We ran DFT-PBEsol on CoAlGe [Pnma] and found that its enthalpy of formation is -0.37 eV atom⁻¹.
We ran DFT (r2SCAN) on TaTiNbMo₃ [P2/c, monoclinic] (2 + 2 superlattice) and found that its volume is 16.5 Å³/atom.
When LiSeAsS [Pm] is calculated with DFT-PBEsol, the elastic Debye temperature θD is 292.3 K and the median ħω of optical transitions is 1.380 eV.
We ran DFT-PBEsol on Ru3P2 [P-3m1] and found that its volume is 13.5 Å³/atom.
We ran DFT (r2SCAN) on cubic LaAlO3 [Pm-3m] and found that its enthalpy of formation is -3.68 eV atom⁻¹. Measurements on LaAlO3 (perovskite, R-3c) find a formation enthalpy of -1801.6 kJ/mol (298 K).
We ran DFT (r2SCAN) on Rb₂Zn₂AsP [P-3m1, trigonal] (2 + 2 superlattice) and found that its enthalpy of formation is -0.57 eV atom⁻¹.
When CrFeNi₈ [P4/m, tetragonal] (1 + 1 superlattice) is calculated with DFT (r2SCAN), the total magnetic moment per atom is 1.10 Bohr magnetons per atom.
We ran SG4 on Cu3Si [Pmmn] and found that its mean density of states in a window of roughly ±0.4 eV centred on EF is 0.262 states/eV per atom.
We ran DFT (r2SCAN) on CdPbP₂ [I-42d, tetragonal] and found that its enthalpy of formation is 0.02 eV atom⁻¹.
We ran DD-r2SCANH on FrCsPtH₂ [I4mm, tetragonal] (1 + 1 superlattice) and found that its calculated bandgap energy is 2.73 eV.
We ran HSE12s on rock-salt mercury selenide [Fm-3m, cubic] and found that its calculated bandgap energy is 0.00 eV. In the lab, HgSe (F-43m) shows a band gap of 0.0 eV (zero-gap material).
When IrRh₂Al₃ [P4/mmm, tetragonal] is calculated with HSE12s, the volume is 13.0 Å³/atom.
We ran HSE12s on YInCO [P63mc] and found that its calculated bandgap energy is 2.00 eV.
We ran SevenNet-0 (machine-learned potential) on Hf₂Zr₂FeCoNi₂ [Amm2, orthorhombic] (1 + 1 superlattice) and found that its volume is 16.3 Å³/atom.
When PdCd₄Au₂ [P-4m2, tetragonal] is calculated with PET-MAD-S 1.6 (machine-learned potential), the enthalpy of formation is -0.20 eV atom⁻¹.
When Mg₄CoCu₃ [P4/mmm, tetragonal] is calculated with DFT (LDA), the mean density of states in a window of roughly ±0.4 eV centred on EF is 0.485 states/eV per atom, the spin polarization near the Fermi level is -15.44 %, the highest spin moment of any atom is 0.660 μB, the magnetocrystalline anisotropy energy E_MCA (positive favors an easy axis) is -0.001 meV per atom, the magnetocrystalline anisotropy energy per unit volume (positive values favor an easy axis) is -0.007 MJ/m³ and the mL (most magnetic element) is 0.067 μB.
When PtTeS [P3m1] is calculated with r2SCAN+D3(BJ), the calculated density is 9.449 g/cm³, the ⟨dNN⟩ is 2.539 Å, the unit cell dimension a is 3.823 Å, the unit cell dimension c is 4.925 Å and the average distance between Te and its 3 nearest neighbours is 2.622 Å.
We ran DFT (r2SCAN) on modified-fluorite ruthenium dioxide and found that its unit cell dimension a is 4.844 Å, its calculated density is 7.777 g/cm³, its ⟨dNN⟩ is 1.983 Å and its average distance between Ru and its 6 nearest neighbours is 1.983 Å. Measurements on RuO2 (Pa-3) find a = 4.859 Å (time-of-flight neutron powder diffraction). Measurements on RuO2 (tetragonal, P42/mnm) find a density of 7.05 g/cm³ (298 K).
We ran DFT (LDA) on a sheet of Mg2Ga2S5 (two layers, parallel, S over a deeper S) and found that its electron affinity (EA) is 4.44 eV.
We ran DFT (r2SCAN) on HfTiCu₃ [P2₁/m, monoclinic] (2 + 2 superlattice) and found that its total magnetic moment per atom is 0.06 Bohr magnetons per atom.
We ran MACE-MPA-0 (machine-learned potential) on Ta₈MnFeP₂ [P422, tetragonal] (1 + 1 superlattice) and found that its Hill-averaged shear modulus GH is 97.86 GPa, its modulus of elasticity (Hill average) is 261.8 GPa, its largest normal-mode wavenumber at the simulation cell's Brillouin-zone center is 276.1 1/cm, its Poisson's ratio νH in the Hill approximation is 0.338, its polycrystalline longitudinal sound velocity is 5.299 km/s and its polycrystalline shear wave velocity is 2.623 km/s.
We ran rev-vdW-DF2 on a sheet of Sb2S2Te and found that its ionization potential is 6.13 eV.
When BaSrMg₂P₂H₂ [P3m1, trigonal] (2 + 2 superlattice) is calculated with hybrid DFT (HSE06), the enthalpy of formation is -0.88 eV atom⁻¹.
We ran DFT-PBEsol on CaPb₂Te₃ [Immm, orthorhombic] and found that its volume is 32.9 Å³/atom.
When ordered Ba₀.₅Sr₀.₅C₂ [Cm, monoclinic] (1 + 1 superlattice) is calculated with rMS-RPBEl, the enthalpy of formation is -0.09 eV atom⁻¹.
We ran hybrid DFT (HSE06) on TaVCo₂Ni₂Si₆ [Pm, monoclinic] (1 + 1 superlattice) and found that its calculated bandgap energy is 0.23 eV.
When Nb₂Ru₄TiAl [P4/mmm, tetragonal] (1 + 1 superlattice) is calculated with hybrid DFT (HSE06) (remark: doubtful: it includes the strain energy of another functional's geometry), the enthalpy of formation is -0.79 eV atom⁻¹.
We ran DFT-PBEsol on Cu₂GeSSe₂ [Cmc2₁, orthorhombic] and found that its enthalpy of formation is -0.25 eV atom⁻¹.
We ran MACE-MPA-0 (machine-learned potential) on Fe3Ir4Cu [P4/mmm] (remark: not the ground state) and found that its volume is 13.4 Å³/atom.
We ran HISS on orthorhombic palladium monogermanide and found that its calculated bandgap energy is 0.00 eV.
When a sheet of Mn2Ga2Se5 (two layers, parallel, Se over a deeper Se) is calculated with BEEF-vdW, the mean density of states in a window of roughly ±0.2 eV centred on EF is 0.205 states/eV per atom and the highest spin moment of any atom is 4.292 μB.
We ran hybrid DFT (HSE06) on RbGaS₂ [Ama2, orthorhombic] and found that its calculated density is 2.762 g/cm³, its ⟨dNN⟩ is 2.550 Å, its unit cell dimension a is 5.964 Å, its b is 12.44 Å, its unit cell dimension c is 7.106 Å and its average distance between Ga and its 4 nearest neighbours is 2.285 Å.